Crystal & Symmetry & System & Theory & Remark & Result & experimental value \\
\hline
Ge$_{2}$SiO$_{6}$ & No. 72 & - & HSE & - & calculated least direct gap 5.94 eV; calculated band gap with spin-orbit coupling 5.90 eV & - \\
Zr6Ru7Al16 & Fm-3m & (210) surface & r²SCAN & - & surface energy 2.08 J/m² & - \\
Heusler InPd2Tm & - & - & r²SCAN & 4f moments left out & net moment 0.00 μB per atom & - \\
V5O9 & P1 & - & r2SCAN+U & - & volume 10.1 Å³ per atom & V5O9 (P-1): volume = 10.09 Å³/atom (diffraction) \\
τ7-Fe$_{2}$Al$_{3}$Si$_{3}$ & - & (100) facet, no spin & r²SCAN & - & surface energy 1.61 J/m² & - \\
Rb$_{2}$CaP$_{2}$O$_{6}$ & No. 166 & - & HSE & - & energy of formation -2.52 eV per atom & - \\
Zr$_{3}$BiN & No. 221 & (110) facet & r²SCAN & - & surface energy 1.13 J/m² & - \\
Sr$_{6}$HoSc(BO$_{3}$)$_{6}$ & No. 148 & - & r²SCAN & 4f moments left out & net moment 0.00 μB per atom & - \\
HfTi2N2 & Immm & interstitial O & GGA-PBEsol & - & binding energy of one added O atom 4.36 eV; volume that one added O atom takes up -1.1 Å³; change of the cell's net moment with one O atom added 0.00 μB & - \\
NdPd3S4 & Pm-3n & - & r2SCAN, for its lowest face & - & surface energy 0.81 J/m²; work function 5.00 eV & - \\
Co$_{9}$Ge$_{4}$B$_{2}$ & No. 121 & F at an interstitial site & r²SCAN & - & binding energy of one added F atom 0.55 eV; volume that one added F atom takes up 18.3 Å³; change of the cell's net moment with one F atom added 4.99 μB & - \\
Al2Si4O10(O2) & P-1 & - & r2SCAN+rVV10 & - & energy of formation -2.90 eV per atom & - \\